First-principles data

compound; symmetry; system; method; remark; result; expt.
MnFeCo2Ni4; #25; (010) biaxial strain, ε = +1%; RPBE; -; net moment 1.5 μB/atom; -
Zn3PSb; #25; (001) biaxial strain, ε = +1.2%; MACE-MPA-0 (machine-learned potential); -; "energy relative to the unstrained cell 0.911 meV/atom; mean in-plane stress, positive in tension 0.542 GPa"; -
Sn2Pt2S7Se; #8; -; PBE; -; volume 23 Å³/atom; -
LiCuCl2; #166; -; MACE-MPA-0 (machine-learned potential); -; volume 17 Å³/atom; -
VWC2; Pmm2; -3% biaxial strain in the (001) plane; r²SCAN; -; "longest distance from W to its first shell of neighbours 2.160 Å; strain normal to the (001) plane 2.040 %"; -
ScRh3Co3P4; #187; -; PBE; -; "lattice constant a 6.849 Å; lattice constant c 3.478 Å"; -
Ba2TiCrO6; P3m1; -; r²SCAN; -; largest spin moment on one atom 2.420 μB; -
beta-niobium oxyphosphate; #62; -; rSCAN; -; calculated smallest direct gap 2.773 eV; -
BiSbSe2Te; #160; -; PBE+D3(BJ); -; "hole mass (harmonic mean over directions) 0.126 m_e; shear modulus (Hill average) 24.62 GPa; Young's modulus (Hill average) 61.21 GPa; elastic constant C11 83.60 GPa; elastic constant C12 24.10 GPa"; -
Mg2SnGeO6; #146; +1.6% uniaxial strain parallel to [1-100]; PBEsol; -; "energy relative to the unstrained cell 1.957 meV/atom; uniaxial stress, positive in tension 3.905 GPa"; -
ZrGeSi2O8; #5; -; MS2; doubtful; hole mass (harmonic mean over directions) 3.300 m_e; -
copper gallium sulfide; #123; -1.6% uniaxial strain parallel to [001]; PBE+D3(BJ); -; lowest optical phonon at the zone centre (negative if imaginary) 62.22 cm⁻¹; -
alpha-quartz BeF2; P3121; -0.75% biaxial strain in the (0001) plane; PBEsol; -; static permittivity 4; -
PZT 50/50; #123; -; PBE; -; volume 14 Å³/atom; -
WO3; P4/nmm; -; rev-vdW-DF2; -; bulk modulus 174 GPa; WO3 (P21/c): bulk modulus = 27 GPa
Si5C3; #6; +2% uniaxial strain parallel to [100]; MEAM (force field); -; "energy relative to the unstrained cell 3.382 meV/atom; uniaxial stress, positive in tension 4.280 GPa"; -
rutile ZnF2; P42/mnm; +2.25% shear strain between [001] and [100]; PBEsol0; -; calculated smallest direct gap 6.694 eV; unstrained ZnF2 (P42/mnm): band gap = 7.0 eV
TaNi; #221; at the lattice parameters of TaRu; PET-OMat-S (machine-learned potential); -; "elastic constant C11 117.5 GPa; elastic constant C12 136.9 GPa; elastic constant C44 25.58 GPa"; -
Pb4C3Ge; P-43m; +1.5% uniaxial strain along [110]; PET-MAD-S 1.6 (machine-learned potential); -; "energy relative to the unstrained cell 1.300 meV/atom; uniaxial stress, positive in tension 1.258 GPa"; -
In2Ga3N5; #160; -; r²SCAN+SOC; doubtful: it includes the strain energy of another functional's geometry; energy of formation -0.3 eV/atom; -
kalsilite (KAlSiO4); P63; -; PBE; -; volume 15 Å³/atom; volume = 14.35 Å³/atom (diffraction)
Ag2Sn2C3; #160; -; PBE+D2; doubtful: it includes the strain energy of another functional's geometry; energy of formation 1.1 eV/atom; -
GeSnO4; #65; -1.5% uniaxial strain parallel to [010]; PBEsol; without LO-TO splitting; top optical phonon 794 cm-1; -
GaAlAsSb; #156; pressurized to 2 GPa; PBEsol; -; change in volume -3.051 %; -